Calculated properties

crystal	space group	system	method	remark	result	observed
triclinic CaCl4	#2	-	optB88-vdW	-	ΔH_f -1.72 eV atom⁻¹	-
monoclinic ordered Sr0.5Ca0.5ScPO	#6	-	r2SCAN+rVV10	-	ΔH_f -2.34 eV atom⁻¹	-
triclinic ordered Cu2ZnSiSe2.5S1.5	#1	+4.5% [001]/[100] shear strain	PBE0	-	calculated lowest direct band-gap energy E_dir 2.764 eV	-
RbCeS2	R-3m	+2.4% uniaxial strain along [1-100]	MACE-MPA-0 (machine-learned potential)	-	mean atomic volume 30.4 Å³ per atom	unstrained RbCeS2 (R-3m): volume = 29.77 Å³/atom (293 K, diffraction)
AsSeI	P21/m	-	DFT (LDA)	without LO-TO splitting	highest phonon wavenumber at q = 0 (without LO–TO splitting) 246 cm-1	-
Sr3ZrAl2O9	P-3m1	-	MS-B86bl	-	calculated band-gap energy 0.00 eV	-
VBrCl	P3m1	-	r2SCAN+D3(BJ)	not the ground state	lattice constant a 3.711 angstrom; c 5.916 angstrom; density 3.914 g cm⁻³; ⟨d_NN⟩ 2.545 angstrom	-
trigonal YAgTe2	#164	-	DFT-PBEsol	-	bulk modulus 58 GPa	-
rhombohedral LaTeF	#166	-	LC-ωPBE	-	calculated band-gap energy 6.16 eV	-
monoclinic TlSrFCl2	#11	cell parameters taken from TlCdFCl2	r2SCAN+rVV10	without LO-TO splitting	highest phonon wavenumber at q = 0 (without LO–TO splitting) 391 cm-1	-
monoclinic Rb6H4IBr	#12	-	DFT-HSE06	without LO-TO splitting	highest phonon wavenumber at q = 0 (without LO–TO splitting) 659 cm-1	-
Ga2ZnSnN4	Pm	-	MACE-MPA-0+D3(BJ) (machine-learned potential)	-	ΔH_f -0.33 eV atom⁻¹	-
tetragonal LuScZnIn	#139	biaxial ε_∥ = +1.5%, (110) plane	DFT-PBEsol	without LO-TO splitting	highest phonon wavenumber at q = 0 (without LO–TO splitting) 207 cm-1	-
monoclinic ordered Sc3Al0.5Ga0.5Si2	#12	-	DFT-r2SCAN	-	DOS near E_F (about ±0.4 eV) 0.508 states/eV per atom	-
cubic RhAsSe	#198	-	DFT-HSE06	-	density 8.175 g cm⁻³; ⟨d_NN⟩ 2.428 angstrom; lattice constant a 5.931 angstrom; average distance d_avg from As to the 4 nearest atoms 2.442 angstrom	RhAsSe (pyrite-type derivative): density = 8.16 g/cm³ (298 K, X-ray density)
cubic TiNbVW	#216	external pressure of 1.5 GPa	DFT-PBEsol	-	DOS near E_F (about ±0.2 eV) 1.614 states/eV per atom; mean carrier speed at the Fermi energy 3.952 10⁵ m/s	-
orthorhombic ordered Cs0.5Rb0.5Li2As	#25	-	DFT-r2SCAN	-	electron effective mass 0.26 mₑ	-
trigonal CaInO6I	#149	-	DFT-PBEsol	without LO-TO splitting	highest phonon wavenumber at q = 0 (without LO–TO splitting) 678 cm-1	-
orthorhombic Co2C (dicobalt carbide)	#58	-2.25% (001) biaxial strain, out-of-plane dimension fixed	DFT-PBEsol	-	DOS near E_F (about ±0.2 eV) 0.844 states/eV per atom; ΔE vs. the undeformed cell 19.33 meV per atom; average in-plane stress (σ_xx + σ_yy)/2 (tensile > 0) -16.78 GPa	-
rhombohedral Ca3Sb2S4Te2	#166	biaxial ε_∥ = +0.75%, (0001) plane	rVV10	-	ΔE vs. the undeformed cell 0.861 meV per atom; average in-plane stress (σ_xx + σ_yy)/2 (tensile > 0) 0.676 GPa	-
tetragonal LaHfCu2	#123	cell parameters taken from LaHfRh2	DFT-HSE06	without LO-TO splitting	highest phonon wavenumber at q = 0 (without LO–TO splitting) 160 cm-1	-
trigonal CaAl2Si2O8 (CAS2)	#147	-	DFT-PBEsol	-	electron effective mass 0.46 mₑ	-
tetragonal Ti2TaBi	#123	-	DFT-PBEsol	-	ΔH_f -0.14 eV atom⁻¹	-
Cs2K3ClI4	Immm	-	DFT-HSE06	-	frequency of the highest optical mode at Γ in the computed cell 133.7 cm-1	-
tetragonal Pd5PtCu2	#139	-	EAM (force field)	-	aggregate shear-wave velocity V_S 2.053 km/s; Θ_D (elastic) 285.0 K	-
tetragonal Mg2ScNi3	#123	-	DFT (LDA)	-	calculated band-gap energy 0.00 eV	-
tetragonal WAu2Ag	#123	-	AM05	-	ΔH_f 0.19 eV atom⁻¹	-
trigonal CsRbHgF6	#156	-	DFT-HSE06	-	mean atomic volume 19.3 Å³ per atom	-
CaAgSb	P63mc	-	SevenNet-0+D3(BJ) (machine-learned potential)	-	mean atomic volume 24.0 Å³ per atom	CaAgSb (Pnma): volume = 24.75 Å³/atom (diffraction)
rhombohedral Zr3Bi2	#166	cell parameters taken from Ti3Bi2	DFT (LDA)	-	DOS near E_F (about ±0.2 eV) 0.492 states/eV per atom	-
tetragonal ZrZnGa2	#123	-	DFT-r2SCAN	-	DOS near E_F (about ±0.2 eV) 0.223 states/eV per atom; mean carrier speed at the Fermi energy 9.736 10⁵ m/s	-
rock salt indium phosphide	-	-0.75% uniaxial deformation along [111]	DFT-r2SCAN	-	frequency of the lowest Γ-point optical mode (negative values denote imaginary frequencies) 159.4 cm-1	-